Within r2SCAN+U, monoclinic calcium vanadium tungsten oxide Ca2VWO6(001) surface (P2_1/c, No. 14) is found to have a γ_surf of 1.42 J m-2.

Within r²SCAN, Zn4PS2Br (Pc) is found to have a V/N of 21.3 A^3/atom.

Within r2SCAN for the defects, against the other code's G0W0 band edges, trigonal SrBiSbO6 (P312, No. 149) is found to have a p-type limit of E_F − E_V(G0W0) of 2.09 eV and an n-type doping limit below the G0W0 CBM of -0.64 eV.

monoclinic vanadium oxide VO (C2/m, No. 12) was studied in r²SCAN, where its rigidity modulus equals 94 GPa and its tensile modulus equals 235 GPa.

orthorhombic lutetium yttrium chloride LuYCl6 (Fdd2, No. 43) was studied in r²SCAN, where its density equals 3.13 g/cm3, its formation energy with respect to competing phases equals 2 meV atom⁻¹ and its E_coh equals 4.63 eV atom⁻¹.

rhombohedral La3AsTe3 (R3c, No. 161) was studied in HSE, where its computed minimum direct energy gap equals 1.29 eV and its computed E_g (with SOC) equals 1.10 eV.

A dilute Ga impurity in tetragonal Hf5CN4 (I4/m, No. 87) was studied in r²SCAN, where its ΔH_sol(Ga on Hf site) equals 2.31 eV, its solution energy of Ga on the Hf site at saturation equals 2.31 eV and its volume change per Ga atom substituting for Hf equals -2.0 Å3.

rhombohedral CaFeHfSb2(PO4)6 (R3, No. 146) (element: Fe) was studied in PBEsol+U+V (U and V by linear response), where its maximum local magnetic moment (PBEsol+U+V) equals 3.45 μ_B.

tetragonal Cu11MnAs4S13 (I-4, No. 82) was studied in r²SCAN, where its V/N equals 18.3 A^3/atom.

trigonal Mn13Ge2I24 (P-31c, No. 163) was studied in r2SCAN+U+rVV10 (remark: the magnetic order is undecided), where its net magnetization equals 0.00 μB/atom.

tetragonal Zr9Ta3Pd32Al14 intermetallic (P4mm, No. 99) was studied in r²SCAN, where its enthalpy of formation equals -0.80 eV atom⁻¹.

Within HSE, monoclinic Gd2O3 (C2/m, No. 12) is found to have a computed minimum direct energy gap of 5.29 eV. Experimentally, it has an optical gap of 5.1 eV (roughly, at an unstated temperature, by electron energy-loss spectroscopy, on a thinned polycrystal).

Within r²SCAN, monoclinic cesium lead sulfide Cs2PbS3(20-1) surface (C2/m, No. 12) is found to have a γ_surf of 0.18 J m-2.

Within r2SCAN+D4, 1T-VS2(0001) surface is found to have a γ_surf of 0.17 J m-2.

tetragonal calcium iron phosphide CaFe4P2 (P4_2/mnm, No. 136) was studied in r²SCAN, where its maximum local magnetic moment equals 2.72 μ_B, its magnetisation μ_0M equals 1.25 T, its Fermi-level spin polarization magnitude equals 0.00 % and its E(lowest non-FM order) − E(FM) equals 12 meV per magnetic atom.

rhombohedral titanium molybdenum nitride Ti2MoN3(01-18) surface (R-3m, No. 166) was studied in r²SCAN, where its γ_surf equals 1.49 J m-2.